DFT results

At the MACE-MPA-0 (machine-learned potential) level, orthorhombic SnSiO₄ [C222₁, no. 20] (under biaxial strain of -2% in the (001) plane) shows a strain energy of 1.509 meV/atom and an average in-plane stress (tensile positive) of -0.648 GPa.

At the LAK level, tetragonal Zr₂PbBaO₆ [P4/mmm, no. 123] (under biaxial strain of -0.5% in the (001) plane) (remark: doubtful) shows a hole effective mass (harmonic mean over directions) of 1.579 m_0.

According to r2SCAN, Ba2YTaO6 [Fm-3m] has a Voigt–Reuss–Hill shear modulus of 87.65 GPa, a VRH Young's modulus of 220.4 GPa, a C11 of 302.7 GPa, a C12 of 75.63 GPa and a C44 of 73.66 GPa.

At the PET-MAD-S 1.6 (machine-learned potential) level, KCaCO3F [P-6m2] (-2% biaxial strain in the (0001) plane) shows a strain energy of 5.133 meV/atom and an average in-plane stress (tensile positive) of -3.047 GPa.

At the PBEsol level, tetragonal Ga₄Na [I4/mmm, no. 139] (uniaxially strained by +1% along [001]) shows a lowest Γ-point phonon frequency excluding acoustic modes (imaginary reported as negative) of 58.74 cm-1.

At the PBE+D3(BJ) level, γ-InSe [R3m, no. 160] shows a volume per atom of 29.3 A^3/atom.

At the MS2 level, a sheet of MoSe2 (remark: without LO-TO splitting) shows an ω_max(Γ) of 359 cm-1.

When Rh5Gd (P6/mmm) is measured, the volume is 16.60 Å³/atom (diffraction). At the SevenNet-l3i5 (machine-learned potential) level, hexagonal Rh₅Gd [P6/mmm, no. 191] shows a volume per atom of 17.3 A^3/atom.